DFT results

Q: What does vdW-DF-cx give for the tungsten nitride W<sub>2</sub>N<sub>3</sub> [P6<sub>3</sub>/mmc, #194]?
A: The calculated band gap is 0.00 eV.

Q: What does DFT (r2SCAN) give for K<sub>4</sub>Ca<sub>2</sub>Cd<sub>2</sub>BiSb<sub>3</sub> [Fmm2, #42]?
A: The cell volume per atom is 35.2 Å3/atom.

Q: What does AM05 give for orthorhombic CsSnBr3 [Pnma]?
A: The calculated band gap is 2.41 eV.

Task: estimate the hybrid DFT (HSE06) result for BaMgAg [P4/nmm].
Answer: calculated band gap 0.00 eV

Q: What does WC give for SrO [P63/mmc]?
A: The cell volume per atom is 16.6 Å3/atom.
Measurements on SrO (Fm-3m) find a volume of 17.01 Å³/atom (diffraction).

Q: What does r2SCAN-L give for Cs2AgRhF6 [Fm-3m]?
A: The electron band mass is 1.02 m0.

Q: What does DFT (PBEsol) give for Ca2CN2BrI [Cm]?
A: The Debye temperature (elastic) is 218.6 K.

Task: estimate the hybrid DFT (HSE06) result for V3In [Cmmm] (remark: doubtful: the cell is unstable against strain in DFT).
Answer: modulus of rigidity (Hill average) 36.65 GPa, Young's modulus (Voigt–Reuss–Hill average) 101.9 GPa, Poisson's ratio (Hill) 0.390, polycrystalline longitudinal elastic wave velocity v<sub>l</sub> 5.272 km/s, v<sub>t</sub> (polycrystal) 2.238 km/s and Debye temperature (elastic) 304.2 K

Task: estimate the hybrid DFT (HSE06) result for Ti<sub>4</sub>Ni<sub>4</sub>In<sub>2</sub>BiSb [I-4, #82].
Answer: calculated band gap 0.56 eV

Task: estimate the hybrid DFT (HSE06) result for the indium gallium phosphide InGaP<sub>2</sub> [Cmmm, #65].
Answer: calculated band gap 1.80 eV
In experiments on InGaP2 (phase not stated), the band gap is 1.83 eV (p-type layer in tandem cell).

Q: What does DFT (LDA) give for the tantalum tungsten oxide Ta<sub>3</sub>WO<sub>6</sub> [R3, #146]?
A: The cell volume per atom is 10.8 Å3/atom.

Q: What does r2SCAN+rVV10 give for ZrReS<sub>2</sub>Te<sub>2</sub> [P3m1, #156]?
A: The electronic density of states near the Fermi level (within about 0.2 eV) is 0.526 states/eV per atom.

Q: What does r2SCAN+D3(BJ) give for TiPt<sub>2</sub>S<sub>5</sub>Se [P3m1, #156]?
A: The lattice parameter a is 3.525 angstrom, the lattice parameter c is 16.24 angstrom, the mass density is 6.434 g/cm3 and the mean nearest-neighbour distance is 2.411 angstrom.

Task: estimate the DFT (r2SCAN) result for Ta2NbWRu2 [Cmmm] (at 5 GPa).
Answer: minimum optical phonon frequency ω<sub>min</sub> at the Γ point (imaginary modes negative) 104.4 cm⁻¹

Q: What does DFT (LDA) give for Ti6In2O [P-3m1] (remark: without LO-TO splitting)?
A: The ω<sub>max</sub>(Γ) is 505 cm⁻¹.

Task: estimate the DFT (r2SCAN) result for Sn<sub>2</sub>OFBr [Cmme, #67] (+3.6% shear strain between [010] and [001]).
Answer: elastic strain energy -1.357 meV/atom and shearing stress (τ) 0.203 GPa

Q: What does OFR2 give for the silver mercury aluminum telluride AgHg<sub>2</sub>AlTe<sub>4</sub> [I-42m, #121] (at 1.5 GPa)?
A: The cell volume per atom is 31.3 Å3/atom.

Q: What does DD-RSH-CAM give for the cesium rubidium scandium fluoride Cs<sub>2</sub>RbScF<sub>6</sub> [Fm-3m, #225] (on the lattice of Cs2RbAlF6)?
A: The calculated band gap is 13.10 eV.

Task: estimate the hybrid DFT (HSE06) result for the calcium magnesium palladium oxide CaMgPd<sub>2</sub>O<sub>6</sub> [Amm2, #38].
Answer: minimum optical phonon frequency ω<sub>min</sub> at the Γ point (imaginary modes negative) 126.5 cm⁻¹

Q: What does DFT (PBEsol) give for Ca<sub>4</sub>Cl<sub>5</sub>F<sub>3</sub> [Pm, #6]?
A: The cell volume per atom is 19.2 Å3/atom.

Task: estimate the hybrid DFT (HSE06) result for Cs2MgGeTe4 [I-42m].
Answer: calculated band gap 1.75 eV

Q: What does DD-r2SCANH give for InAsS<sub>4</sub> [I-4, #82]?
A: The calculated band gap is 3.44 eV.

Q: What does AM05 give for RbAgTiF6 [P312] (on the lattice of KAgTiF6)?
A: The calculated band gap is 2.50 eV.

Q: What does DFT (PBEsol) give for CuPt-ordered GaAlAs<sub>2</sub> (+1.5% biaxial strain in the (0001) plane)?
A: The cell volume per atom is 23.3 Å3/atom.

Q: What does DFT (r2SCAN) give for CaMgLuWO<sub>6</sub> [Cm, #8]?
A: The mass density is 7.077 g/cm3, the mean nearest-neighbour distance is 2.025 angstrom, the lattice parameter a is 9.414 angstrom, the b-axis lattice constant is 5.768 angstrom, the lattice parameter c is 5.420 angstrom and the angle between the a and c axes of the conventional cell is 124.1 °.

Task: estimate the DFT (PBEsol) result for Ti<sub>2</sub>GeSi [Amm2, #38].
Answer: electronic density of states near the Fermi level (within about 0.4 eV) 0.685 states/eV per atom, modulus of rigidity (Hill average) 46.65 GPa, Young's modulus (Voigt–Reuss–Hill average) 123.5 GPa, max. Γ phonon freq. (computed cell) 409.1 cm⁻¹, Poisson's ratio (Hill) 0.324 and polycrystalline longitudinal elastic wave velocity v<sub>l</sub> 6.097 km/s

Q: What does DFT (r2SCAN) give for AgCuAl2 [R3m]?
A: The cell volume per atom is 14.9 Å3/atom.

Task: estimate the PET-OMAD-S (machine-learned potential) result for Hg<sub>2</sub>SeTe [Pmm2, #25].
Answer: cell volume per atom 31.7 Å3/atom

Q: What does DFT (PBEsol) give for Ti<sub>4</sub>InSiN<sub>2</sub> [P-6m2, #187]?
A: The incompressibility is 170 GPa.

Q: What does DFT (r2SCAN) give for intermetallic TiVMoCo [F-43m, #216]?
A: The electronic density of states near the Fermi level (within about 0.2 eV) is 0.598 states/eV per atom, the mean Fermi speed is 2.435 10⁵ m/s, the Drude plasma energy ħω_p averaged over directions is 2.975 eV and the direction-averaged resistivity scaling figure of merit (ρ<sub>0λ</sub>) is 20.90 10⁻¹⁶ Ω m².

Task: estimate the DFT (r2SCAN) result for InGa2AsNSb [P1].
Answer: cell volume per atom 21.5 Å3/atom

Task: estimate the PET-OMat-S (machine-learned potential) result for GaPTe<sub>2</sub> [R-3m, #166].
Answer: minimum optical phonon frequency ω<sub>min</sub> at the Γ point (imaginary modes negative) -90.20 cm⁻¹